Simulation summary

LiCaN (lithium calcium nitride) (Pnma) was studied in an optimally tuned hybrid (PBE-based), where its calculated energy difference ΔE_g between the smallest direct and fundamental band gaps using the optimally tuned (OT) hybrid equals 0.00 eV, its tuned percentage of short-range HF exchange equals 17.4 % and its Wannier function spread (tuning orbital) equals 1.97 Å².
CsNp2O7 (cesium neptunium oxide) (P4/mmm) was studied in the learned potential PET-OMATPES, at its own relaxed structure and not DFT's, where its volume after relaxation with a machine learning potential equals 18.21 Å³/atom, its MLFF-predicted E_form after MLFF relaxation equals -2.727 eV per atom and its MLIP energy above competing phases (MLIP-relaxed structures) equals 55 meV per atom.
Mg(IO3)2 (P21) was studied in diffusion Monte Carlo on cohesion (with LDA's fixed nodes, against r2SCAN+rVV10), where its diffusion Monte Carlo correction to the cohesive energy equals -0.26 eV per atom.
Re3SiAs6 (I4/mmm) was studied in r2SCAN+rVV10, where its mean atomic volume equals 16.5 Å³/atom.
LiZnSb (lithium zinc antimonide) (F-43m) was studied in HSE06, on r2SCAN+rVV10's cells, where its HSE06 E_g(ε_∥ = +1%) − E_g(ε_∥ = 0) equals -34 meV.
VFeSi (vanadium iron silicide) (Pnma) was studied in r2SCAN meta-GGA, where its mean atomic volume equals 12.4 Å³/atom.
PdCuPb intermetallic (Cmcm) was studied in r2SCAN meta-GGA, where its E_f equals -0.10 eV per atom.
Within r2SCANh, beta-NaFeO2-type MgSnN2 is found to have a mean atomic volume of 13.8 Å³/atom.
Zn3N2 (zinc nitride) (Pn-3m) was studied in HSE06 hybrid DFT, where its calculated minimum direct band gap equals 0.13 eV and its density equals 6.29 g cm⁻³. As measured, Zn3N2 (cubic D5_3 type, Ia-3) has a density of 6.22 g/cm³. As measured, Zn3N2 (cubic anti-bixbyite, Ia-3) has an optical gap of 1.31 eV (film, optical transmittance and reflectance).
Cs2BaHgCl6 (cesium barium mercury chloride) (Fm-3m) was studied in r2SCAN+rVV10, where its total magnetic moment per atom equals 0.00 μ_B/atom.
PdCu3Au2 intermetallic (P4/nmm) was studied in r2SCAN meta-GGA, where its total magnetic moment per atom equals 0.00 μ_B/atom.
CaCl2 (calcium chloride) (P-3m1) was studied in a fit to the RPA's screening (on r2SCAN's bands), where its range-separation parameter μ equals 1.29 Å⁻¹.
NiRh3AlSi3 (nickel rhodium aluminum silicide) (P21) was studied in r2SCAN meta-GGA, where its E_f equals -0.81 eV per atom.
Within DFT (PBE), half-Heusler TiPtGe (F-43m) is found to have a mean atomic volume of 17.9 Å³/atom.
Sr3O2I2 (Pnma) was studied in r2SCAN meta-GGA, where its mean atomic volume equals 32.8 Å³/atom.
Within r2SCAN meta-GGA, V2TeCl2 (P63/mmc) is found to have a largest local moment of 2.47 μB, a magnetization of 0.00 T and a FM stabilisation energy against the most favourable competing order of -52 meV per magnetic atom.
Rb2NiPdF6 (rubidium nickel palladium fluoride) (I4/mmm) was studied in r2SCAN linear response, where its energy width of the spin-wave dispersion from a linear-response (LR) calculation equals 20 meV, its linear-response Curie–Weiss temperature Θ_CW equals -85 K and its linear-response magnon speed equals 12.4 km/s.
Within r2SCAN+rVV10, SrSnS3 (Pnma) is found to have a density of 4.45 g cm⁻³, an energy relative to the most stable decomposition products of -23 meV per atom and a cohesive energy of 4.27 eV per atom.
Within r2SCAN meta-GGA, a (110) slab of beta1-NiZn (spin-restricted) is found to have a vacuum work function of 4.55 eV.
Within r2SCAN meta-GGA, KMn2FeS4 (C2/m) is found to have a mean atomic volume of 23.0 Å³/atom.
Within r2SCAN+rVV10, HgCdS2 (R3m) is found to have a density of 6.18 g cm⁻³, an energy relative to the most stable decomposition products of 25 meV per atom and a cohesive energy of 2.55 eV per atom.
Within r2SCAN+U, Na3Fe4O8 (sodium iron oxide) (C2/m) (remark: the magnetic order is undecided) is found to have a total magnetic moment per atom of 0.73 μ_B/atom.
Within r2SCAN meta-GGA, BaMgF4 (Cmcm) is found to have a density of 4.63 g cm⁻³, an energy relative to the most stable decomposition products of 12 meV per atom and a cohesive energy of 5.22 eV per atom. Measurements on BaMgF4 (Cmc21) find a density of 4.5 g/cm³.
Within DFT (PBE), Sc4Ni5Ga3 (Pm) is found to have an E_f of -0.59 eV per atom.